Simulation summary

Task: estimate the GGA-PBE result for rocksalt ZrC (remark: without LO-TO splitting).
Answer: top zone-centre optical mode 418 cm-1
In experiments on it, the zone-centre TO phonon is 13 THz (zone-centre optical mode, TO and LO not distinguished).

Task: estimate the r2SCAN meta-GGA result for CuIr (P6̄m2, hexagonal).
Answer: (ρλ)_avg over directions 6.486 10⁻¹⁶ Ω m², in-plane ρ0 × λ (⊥ c) 5.869 10⁻¹⁶ Ω m², ρλ along the c-axis 8.213 10⁻¹⁶ Ω m², νH 0.341, longitudinal wave velocity of the polycrystalline aggregate 4.857 km/s and transverse sound velocity vt of the polycrystalline aggregate 2.385 km/s

Task: estimate the GGA-PBE result for zinc-blende AlAs (F-43m) (+1% biaxial strain in the (111) plane).
Answer: volume 24.0 A^3/atom
When unstrained AlAs (F-43m) is measured, the volume is 22.67 Å³/atom (diffraction).

Task: estimate the rSCAN result for zinc-blende GaAs (F-43m) (-2.4% uniaxial strain along [110]).
Answer: strain energy per atom 5.343 meV/atom and uniaxial stress σ (positive in tension) -3.127 GPa

Task: estimate the SevenNet-0+D3(BJ) (machine-learned potential) result for NaCl ((001) biaxial strain, ε = -0.75%).
Answer: lowest q = 0 optical phonon frequency ν_opt (minus sign if imaginary) 163.9 cm-1

Task: estimate the GGA-PBEsol result for HfIr3 (Pm-3m) (+2.4% biaxial strain in the (001) plane, other dimensions held).
Answer: lowest q = 0 optical phonon frequency ν_opt (minus sign if imaginary) 117.5 cm-1, basal-plane ρe-ph at room temperature 13.20 micro-ohm cm, c-axis electron-phonon resistivity at room temperature 12.44 micro-ohm cm, λe-ph 0.395 and electron mean free path (EMFP) at room temperature 7.973 nm

Q: What does PET-MAD-S 1.6 (machine-learned potential) give for D022 Al₃Ti (I4/mmm, tetragonal) (remark: without LO-TO splitting)?
A: The top zone-centre optical mode is 345 cm-1.

Q: What does GGA-PBE give for ordered In₀.₅Ga₀.₅P (P4/mmm, tetragonal)?
A: The ΔEf is 0.03 eV per atom.

Q: What does PET-OMat-S (machine-learned potential) give for AlB2N3 (I-4m2) (-0.5% biaxial strain in the (100) plane)?
A: The strain energy per atom is 0.931 meV/atom and the average in-plane stress (tensile positive) is -3.955 GPa.

Q: What does HSE06 hybrid DFT give for In₃NP₂ (P3m1, trigonal)?
A: The calculated E_gap is 0.00 eV.

Q: What does PET-OMAD-S (machine-learned potential) give for rock-salt BaS (Fm-3m)?
A: The ΔEf is -2.11 eV per atom.
In experiments on BaS (Fm-3m), the formation enthalpy is -111.2 kcal/mol, or -2.411 eV/atom (291 K).

Q: What does GGA-PBEsol give for PdSe (P6₃/mmc, hexagonal)?
A: The D(E) averaged from about 0.2 eV below to about 0.2 eV above EF is 0.480 states/eV per atom, the average Fermi velocity is 5.262 10⁵ m/s, the directionally averaged bare plasma frequency is 5.064 eV, the unscreened plasma energy in the basal plane is 4.436 eV, the c-axis Drude plasma frequency is 6.129 eV and the (ρλ)_avg over directions is 12.28 10⁻¹⁶ Ω m².